Computed values

DFT-HSE06 predicts that BaS [P63mc] has a calculated bandgap of 3.58 eV. Experimentally, BaS (NaCl type, Fm-3m) has a band gap of 3.81 eV (single crystal, 2 K, indirect, X conduction band to Γ valence band).
optB88-vdW predicts that tetragonal VAg₆In [P4/mmm] (remark: not the ground state) has a calculated bandgap of 0.00 eV.
HSE12s gives monoclinic CsRb₃Pb₂Sn₂ [Pm] a calculated bandgap of 0.00 eV.
DFT-PBEsol predicts that rhombohedral Sc₄RhLi₂Ga [R3̄m] has a calculated bandgap of 0.00 eV.
TASK gives tetragonal In₄Ga₃AlSb₈ [P4̄m2] a calculated bandgap of 0.55 eV.
DFT-PBEsol predicts that SrNb2O6 [P-31m] (-1.6% biaxial strain in the (0001) plane) has a calculated bandgap of 3.78 eV. In experiments on unstrained SrNb2O6 (P21/c), the band gap is 4.18 eV (powder, UV-vis diffuse reflectance absorption edge).
DFT-r2SCAN predicts that NiAu2 [C2/m] (at 8 GPa) has a calculated bandgap of 0.00 eV.
HSE12 gives trigonal Zr₂Sn₂S₅Se₃ [P3m1] (at 2 GPa) a calculated bandgap of 1.42 eV.
PBEsol+DMFT gives Ba3Mn2FeO9 [P3m1] (+1.5% biaxial strain in the (0001) plane, other dimensions held) a calculated bandgap of 0.00 eV.
DFT-r2SCAN gives orthorhombic rubidium monoxide (Rb₂O) [Pnma] a calculated bandgap of 2.48 eV.
DFT-PBEsol predicts that tetragonal ordered Hf₀.₅Zr₀.₅Si [P4/mmm] (+3% uniaxial strain along [100]) has a calculated bandgap of 0.00 eV.
mBJ gives tetragonal nickel tantalate (NiTa₂O₆) [P4̄2₁m] a calculated bandgap of 3.44 eV.